First-principles data

In experiments on SnO2 (P42/mnm), the transverse speed of sound is 3.81 km/s. In experiments on SnO2 (rutile, P42/mnm), the longitudinal speed of sound is 7.062 km/s (298 K, Hill average from single-crystal constants, ultrasonic pulse) and the Debye temperature is 563 K. Calculations on cubic SnO$_2$ (space group Fd$\bar{3}$m, No. 227) with LDA yield a longitudinal speed of sound in a polycrystal of 5.403 km/s, a transverse speed of sound in a polycrystal of 3.143 km/s and an elastic Debye temperature of 422.8 K.

Calculations on tetragonal Zr$_2$TaNbNi$_4$Ge$_8$ (space group I4mm, No. 107) with PBEsol yield a longitudinal speed of sound in a polycrystal of 5.496 km/s, a transverse speed of sound in a polycrystal of 3.094 km/s and an elastic Debye temperature of 414.4 K.

Calculations on orthorhombic Co$_4$Ni (space group Immm, No. 71) with PBEsol yield a longitudinal speed of sound in a polycrystal of 6.470 km/s, a transverse speed of sound in a polycrystal of 3.493 km/s and an elastic Debye temperature of 531.6 K.

Calculations on monoclinic Cd$_3$Sn$_2$PbAs$_3$Sb$_3$ (space group Cm, No. 8) with PBEsol yield a longitudinal speed of sound in a polycrystal of 3.267 km/s, a transverse speed of sound in a polycrystal of 1.605 km/s and an elastic Debye temperature of 170.3 K.